Simulation summary

CaTe (P63/mmc) | LDA | mean atomic volume 30.4 Å3/atom; vs expt.: CaTe (Fm-3m): volume = 31.93 Å³/atom (diffraction)
Sr$_2$NiCuSb$_2$ (#187) | PBEsol | bulk resistivity at room temperature 25.1 micro-ohm cm
Mg$_2$NbPd$_2$Au (#139) | r²SCAN | enthalpy of formation -0.51 eV per atom
Pd$_2$InF$_8$ (#12) | HSE06 | electronic density of states near the Fermi level (within about 0.4 eV) 0.121 states/eV per atom
RuPt$_2$Al$_4$ (#166), -1% uniaxial strain along [0001] | r2SCAN+SOC | electronic density of states near the Fermi level (within about 0.2 eV) 0.264 states/eV per atom
CaCu$_2$Zn$_2$ (#139) | AM05 | enthalpy of formation -0.11 eV per atom
CsSeO$_4$ (#2) | r²SCAN | static k value 5.6
Zn$_2$MgAl$_2$ (#139) | LDA+SOC | electronic density of states near the Fermi level (within about 0.2 eV) 0.293 states/eV per atom
ferroelectric LiNbO$_3$, at 3 GPa | r²SCAN | lattice parameter a 5.088 Å | unit-cell parameter c 13.79 Å | crystal density 4.762 g/cm3 | mean distance to the closest neighbouring atom 1.905 Å | minimum distance from Li to its nearest neighbors 2.017 Å | maximum distance from Li to its first-shell neighbors 2.208 Å; vs expt.: LiNbO3 (R3c) at ambient pressure: a = 5.147, c = 13.856 Å (stoichiometric, hexagonal axes); LiNbO3 (trigonal, R3c) at ambient pressure: density = 4.64 g/cm³ (X-ray density)
YSc2In3Te6 (C2/m) | r²SCAN | mean atomic volume 31.9 Å3/atom
GaAlPAs (R3m), -2% uniaxial strain along [0001] | PBEsol | lowest zone-center optical phonon frequency (negative if imaginary) 68.94 1/cm
ZnSnSb2 (I-42d) | SevenNet-0+D3(BJ) (machine-learned potential) | lowest zone-center optical phonon frequency (negative if imaginary) 39.84 1/cm
Fe$_3$Ir (#223) | HSE06 | net spin moment 2.51 μB/atom
TaMo$_5$ (#65), at 10 GPa | EAM (force field) | mean atomic volume 15.4 Å3/atom
Ca$_3$AsF$_3$ (#11) | HSE06 | computed bandgap energy 1.47 eV
Ta2Ti2CN (P-3m1) | PBEsol | (ρλ)_c 13.38 10⁻¹⁶ Ω m²